Simulation summary

In5GaN6 (R3); DFT (r2SCAN); calculated smallest valence-to-conduction band gap at the same k-point 0.295 eV
PdPBr (P212121, #19), -1.5% biaxial (100) strain at constant perpendicular cell length; DFT-PBEsol; calculated smallest valence-to-conduction band gap at the same k-point 0.371 eV
HfO2, nanosheet; DFT (LDA); calculated smallest valence-to-conduction band gap at the same k-point 4.949 eV
27R-SiC, -1% biaxial strain parallel to (0001); GFN1-xTB (tight binding); calculated smallest valence-to-conduction band gap at the same k-point 3.109 eV; vs measured: unstrained SiC (cubic, F-43m): smallest direct gap 6.0 eV (300 K)
W3MoS7Te, sheet, -1.2% biaxial strain in its plane; HSE06@PBE; calculated smallest valence-to-conduction band gap at the same k-point 2.267 eV
Ta2O5 (Pbam); LAK; calculated smallest valence-to-conduction band gap at the same k-point 3.645 eV; vs measured: Ta2O5 (Amm2): band gap 4.0 eV (powder, diffuse reflectance)
MgPb2TeO6 (Fm-3m), +1% biaxial strain in the (001) plane; DFT (LDA); calculated smallest valence-to-conduction band gap at the same k-point 1.747 eV
ZrSrO3 (P4mm, #99); DFT-PBEsol; calculated smallest valence-to-conduction band gap at the same k-point 3.584 eV
ordered Sr0.5Ca0.5SnO3 (P4/mmm, #123); DFT-PBEsol; calculated smallest valence-to-conduction band gap at the same k-point 2.425 eV
fluorite-type SrCl2 (Fm-3m, #225), -1% biaxial strain parallel to (001); GW (G0W0 from PBE); calculated smallest valence-to-conduction band gap at the same k-point 7.892 eV; vs measured: unstrained SrCl2 (Fm-3m): band gap 7.5 eV
rock-salt NaBr, at a pressure of 3 GPa; DFT (r2SCAN); calculated smallest valence-to-conduction band gap at the same k-point 5.414 eV; vs measured: NaBr (NaCl structure, Fm-3m) at ambient pressure: band gap 7.5 eV
AlCd2AgS4 (Pmn21, #31); HSE06@PBE; calculated smallest valence-to-conduction band gap at the same k-point 2.584 eV
Y2MgO4 (I4/mmm, #139), lattice fixed to that of MgLa2O4; DFT-PBEsol; calculated smallest valence-to-conduction band gap at the same k-point 2.897 eV
Al3GaSc2N6 (Cm, #8), +2% biaxial (100) strain at constant perpendicular cell length; DFT-PBE; calculated smallest valence-to-conduction band gap at the same k-point 1.409 eV
ordered SrZr0.5Hf0.5O3 (I4/m, #87); HSE06@PBE; calculated smallest valence-to-conduction band gap at the same k-point 5.705 eV
ScSbTe3, nanosheet; DFT (r2SCAN) (remark: doubtful: the k-points may have missed a band edge, or a crossing of bands); calculated smallest valence-to-conduction band gap at the same k-point 1.193 eV